DFT results

MACE-MPA-0 (machine-learned potential) run on In3Te4 in #227 finished: formation energy per atom = -0.30 eV atom⁻¹
PBE run on HfTi2VSe8 in #10 finished: near-EF spin polarization = 43.96 %, maximum spin magnetic moment on a single atom = 1.544 μB
LDA run on MgAg6Zn in #123 finished: near-Fermi-level density of states (DOS, window half-width ≈ 0.2 eV) = 0.273 states/eV per atom
r²SCAN run on HgS in #186, P63mc starting geometry (form 2) finished: formation energy per atom = -0.19 eV atom⁻¹ [measured: HgS (P3121): formation enthalpy = -58.2 kJ/mol, or -0.302 eV/atom (298 K, red form)]
LDA run on InGaSb2 in #156, (0001) plane strained biaxially by -3% finished: cell volume per atom = 29.4 Å3/atom
PBE+rVV10L run on W2SSe3 in #156 finished: calculated smallest valence-to-conduction band gap at the same k-point = 1.334 eV
HSE06@PBE run on M-YTaO4 in #15 finished: calculated bandgap energy = 5.90 eV [measured: band gap = 5.0 eV (transmittance)]
PBEsol run on Sc3Si6N11 in #100 finished: calculated bandgap energy = 2.40 eV
PBE run on Ge5S2Se3 in R-3m, on the lattice of Sn5S2Se3 finished: mean nearest-neighbour (NN) spacing = 2.979 Å, average distance from the Ge site to its 6 nearest neighbors = 2.987 Å
r²SCAN+D3(BJ)-ATM run on CdCu3SnSiO8 in #160 finished: conduction-band effective mass = 2.20 m₀
LDA run on Fe2Pt3 in R-3m, -1% biaxial strain in the (0001) plane finished: net spin moment = 1.18 Bohr magnetons per atom
GW (G0W0 from LDA) run on SnO2 in #137 finished: calculated smallest valence-to-conduction band gap at the same k-point = 1.667 eV [measured: SnO2 (P42/mnm): band gap = 3.47 eV (298 K)]